Simulation summary

When a sheet of SiSbTe₃ [R-3, rhombohedral] (2 layers) is calculated with HSE06+D3, the theoretical minimum direct energy gap is 1.517 eV. In experiments on bulk SiSbTe3 (R-3), the band gap is 0.6 eV (powder, optical absorption edge).
When a neutral Pd-site vacancy (VPd) in MnPdNi₄ [F-43m, cubic] (24-atom cell) is calculated with optB88-vdW, the N(E) within ~0.4 eV of E_F is 1.396 states/eV per atom, the electron spin polarization in an energy window around E_F is -15.98 %, the total spin moment m_s of the cell is 20.4 μ_B and the maximum atom-resolved spin moment is 3.662 μ_B.
When the (0 1 0) surface plane of Ba₃LaS₄ [P2/c, monoclinic] (8.7 Å film) is calculated with r²SCAN, the work function φ is 1.37 eV.
We ran GGA-PBEsol on a neutral O-site vacancy (VO) (next to 1 Ir) in Ba₂IrO₄ [I4/mmm, tetragonal] (35-atom cell) and found that its N(E) within ~0.4 eV of E_F is 0.425 states/eV per atom.
When the (0 0 1) surface plane of Ti₄SnTe₈ [F-43m, cubic] (5.6 Å film) is calculated with r²SCAN (remark: doubtful), the specific surface energy is 0.20 J/m².
When Rh₇Ni₂ [P-31m, trigonal] is calculated with HSE (remark: doubtful: it includes the strain energy of another functional's geometry), the formation energy per atom is -0.05 eV atom⁻¹.
We ran GGA-PBEsol on La₃Fe₂Sb₃O₁₄ [R-3m, rhombohedral] and found that its N(E) within ~0.4 eV of E_F is 0.273 states/eV per atom, its electron spin polarization in an energy window around E_F is -92.56 % and its maximum atom-resolved spin moment is 3.677 μ_B.
We ran r²SCAN+SOC on the (0001) surface plane of Ti₂VMo₂ [R-3m, rhombohedral] (18.0 Å film) (remark: doubtful: it includes the strain energy of another functional's geometry) and found that its specific surface energy is 2.47 J/m².